Simulation summary

compound  symmetry  system  expt.  theory  remark  result
tetragonal CsNaTe  P4/nmm  (1 0 0) surface plane, 5.2 Å thick film  -  LDA  -  CBM depth below vacuum 1.5 eV
C15 TaV2  Fd-3m  Co substituting for V, 1 in 16  -  vdW-DF3-opt1  -  DOS within ~0.4 eV of E$_{F}$ 0.991 states/eV per atom
alpha-V2O5  Pmmn  P substituting for O (2-fold site), 10% P  -  r2SCAN  doubtful: two programs disagree under PBEsol  lattice parameter c 4.099 angstrom
hexagonal LiBaP  P$\bar{6}$m2  -  -  r2SCAN  -  a 4.417 angstrom; lattice parameter c 4.514 angstrom; theoretical density 3.815 g cm⁻³; average nearest-neighbor distance 2.835 angstrom; minimum interatomic distance 2.550 angstrom
hexagonal Zr$_{6}$PdSe$_{2}$  P$\bar{6}$2m  -  -  TM  -  DOS within ~0.2 eV of E$_{F}$ 0.566 states/eV per atom
Ni5In  Cmmm  (100) surface, 3.6 Å film  -  AM05  -  DOS within ~0.2 eV of E$_{F}$ 1.624 states/eV per atom; degree of spin polarisation around E$_{F}$ -64.35 %; largest single-site spin moment (m$_{max}$) 0.531 Bohr magnetons
orthorhombic tellurium dioxide  Fdd2  (0 1 0) surface plane, 10.6 Å thick film  bulk TeO2 (P41212): band gap 3.58 eV (powder, 295 K, diffuse reflectance)  HSEsol+SOC  -  computed band gap 4.4 eV
tetragonal CuNb$_{2}$Sb$_{3}$  P$\bar{4}$m2  -  -  PBEsol+DMFT  -  largest paramagnetic-state d-shell local moment at long times 0.171 Bohr magnetons; instantaneous d-shell moment (maximum over sites) 1.766 Bohr magnetons; QP mass enhancement 1.129